DFT results

compound  symmetry  method  remark  volume [Å³ per atom]  observed
beryllonite (NaBePO₄)  P2₁/c  r2SCAN meta-GGA  -  11  volume 10.65 Å³/atom (diffraction)
zinc-blende BeTe  -  optB86b-vdW  -  23  -
LaRhO₃  Pnma  vdW-DF-cx  -  12  volume 12.43 Å³/atom (294 K, diffraction)
CaB6  Pm-3m  RPBE  -  10  volume 10.17 Å³/atom (diffraction)
6H-Ba₃ZnSb₂O₉  -  HSE06 hybrid DFT  -  14  volume 14.29 Å³/atom (diffraction)
RhPb  P6/mmm  revTPSS  -  21  volume 20.61 Å³/atom (diffraction)
Nowotny–Juza LiZnP  -  MS2  -  15  volume 16.08 Å³/atom (diffraction)
B2 LaMg  -  r2SCAN meta-GGA  -  31  volume 31.17 Å³/atom (diffraction)
SiI₄  Pa3̄  RPBE  it relaxed far from the starting structure  77  volume 42.98 Å³/atom (diffraction)
Na₂MoO₄  Fd3̄m  BLYP  -  14  volume 13.50 Å³/atom (298 K, diffraction)
La₅Ge₃  P6₃/mcm  vdW-DF3-opt2  -  30  -
Ti₄Ni₂O  Fd3̄m  BEEF-vdW  -  13  volume 12.98 Å³/atom (diffraction)